| Compound | Space group | Case | Functional | Remark | Result | experimental value |
|---|---|---|---|---|---|---|
| CsCl-type rubidium iodide | - | (110) surface plane, 15.4 Å slab | GGA-PBEsol | - | computed minimum direct band gap 3.196 eV | bulk RbI (NaCl structure, Fm-3m): band gap = 6.3 eV |
| Sn6Ge3PbSi2 | C2 | (100) surface plane, 13.3 Å slab | GGA-PBE | - | mean nearest-neighbour (NN) spacing 2.683 Å; z_max − z_min of the slab's atomic positions 11.94 Å; minimum atomic pair distance r_min 2.631 Å | - |
| Ta2TiC3 | C2/m | -0.75% in-plane biaxial strain, (11-20)-oriented (pseudocubic {110}) | GGA-PBE | - | D(E) averaged from about 0.4 eV below to about 0.4 eV above EF 0.313 states/eV per atom | - |
| Pt3Ga7 | Im-3m | Ge substituting for Ga (4-fold site), 1 in 28 | GGA-PBE | - | D(E) averaged from about 0.4 eV below to about 0.4 eV above EF 0.225 states/eV per atom | - |
| TaNbAs2 | Cm | - | PET-OMat-S (machine-learned potential) | - | bulk modulus K 168 GPa | - |
| Au2PTe3I2 | Pm | - | optB88-vdW | - | computed band gap Eg 0.00 eV | - |
| zinc-blende beryllium sulphide | - | V_Be^×, 54-atom supercell | r2SCAN+D3(BJ)-ATM | - | computed largest Eg near the Fermi energy 3.070 eV; computed gap between the highest occupied and lowest unoccupied levels 0.000 eV | undoped BeS (F-43m): band gap = 5.5 eV |
| MoGaSi | P3212 | (0001) surface plane, 6.6 Å slab | RPBE | - | work function 4.01 eV | - |
| CuNiSe2 | P3m1 | - | GGA-PBE | - | D(E) averaged from about 0.4 eV below to about 0.4 eV above EF 0.556 states/eV per atom | - |
| Mg4ZnO5 | - | (100) film, about 13 Å thick ({211} on the underlying cubic axes) | PBE+D3(BJ) | - | CBM depth below vacuum 4.05 eV | - |
| arsenic tritelluride (As2Te3) | C2/m | S_Te (site 2 of 3), substitution level 1/18 | MACE-MPA-0+D3(BJ) (machine-learned potential) | - | energy of substitution -0.17 eV | - |
| SnGe | P-6m2 | (0001) surface, 21.1 Å film, hydrogen-capped | DFT-LDA | - | work function 4.47 eV | - |
| InAlAsP | Pmm2 | Li_i^×, 32-atom simulation cell, with respect to the elemental phases | GGA-PBEsol | - | ΔEf 0.21 eV | - |
| PdNiGe2 | Pmn21 | (100) surface plane, 5.3 Å slab | GGA-PBEsol | - | D(E) averaged from about 0.2 eV below to about 0.2 eV above EF 0.440 states/eV per atom | - |
| WMo3 | Immm | (010) surface plane, 6.7 Å slab | DFT-LDA | - | D(E) averaged from about 0.2 eV below to about 0.2 eV above EF 0.977 states/eV per atom | - |
| BiNbC2 | R3m | - | HSE06@PBE | - | computed minimum direct band gap 1.372 eV | - |
| pyrite-type PtSb2 | Pa-3 | In substituting for Sb, 1 in 16 | GGA-PBEsol | - | energy of substitution 0.65 eV | - |
| LaRhGe3 | I4mm | - | r²SCAN | - | cell length a 4.436 Å; cell parameter along the c axis 10.08 Å | a = 4.42, c = 10.046 Å (300 K, neutron powder diffraction) |
| CoCdAs | P4/nmm | - | GGA-PBE | - | computed band gap Eg 0.00 eV | - |
| BeGePAs | R3m | - | MACE-MPA-0 (machine-learned potential) | - | V/N 18.9 Å³/atom | - |
| In2SbCl | P-6m2 | two-dimensional crystal, 1L | DFT-LDA | doubtful | E_vac − E_VBM 4.94 eV | - |
| MgZnO2 | - | thin (001)-oriented layer, thickness of about 11 Å, with substitution of the outermost Zn by Hg | GGA-PBE | - | work function 3.48 eV | - |
| platinum digermanide (PtGe2) | Pnnm | (010) surface plane, 9.3 Å slab | PET-OMAD-S (machine-learned potential) | - | E_surf 1.24 J m-2 | - |
| Ca2ZrRuO6 | I4/m | - | GGA-PBEsol | - | total magnetic moment per atom 0.20 Bohr magnetons per atom | - |
| In2PSb | R3m | (11-20) surface plane, 8.8 Å slab | GGA-PBEsol | - | computed minimum direct band gap 0.932 eV | - |
| rock-salt quicklime | Fm-3m | (110) surface plane, 6.8 Å slab | PBE0@PBE | - | computed band gap Eg 4.38 eV | bulk CaO (Fm-3m): band gap = 6.9 eV (direct, from optical data) |
| Ga2TeSe | P3m1 | - | HSE06@PBE | - | computed minimum direct band gap 0.936 eV | GaTe0.5Se0.5 (alloy, monoclinic, C2/m): band gap = 1.8 eV (nanostructure, photoluminescence) |
| Ga3Al2BAsSb5 | Cm | - | r²SCAN | doubtful: it includes the strain energy of another functional's geometry | formation energy -0.10 eV atom⁻¹ | - |
| HfZr2N3 | P-3m1 | O_N (site 4 of 4), substitution level 1/18 | GGA-PBE | - | D(E) averaged from about 0.4 eV below to about 0.4 eV above EF 0.277 states/eV per atom | - |
| YSbI6 | R3 | two-dimensional crystal, 1L | HSE06@PBE | - | E_vac − E_VBM 6.66 eV | - |
| In2Ga3N5 | Cm | - | HSE | - | computed largest Eg near the Fermi energy 1.288 eV; computed gap between the highest occupied and lowest unoccupied levels 1.288 eV | In2Ga3N5 (alloy, P63mc): band gap = 2.05 eV (film, optical transmission) |
| matlockite-type BaFCl | P4/nmm | - | GLLB-SC | - | reciprocal of the direction-averaged inverse hole effective mass 1.809 m0 | - |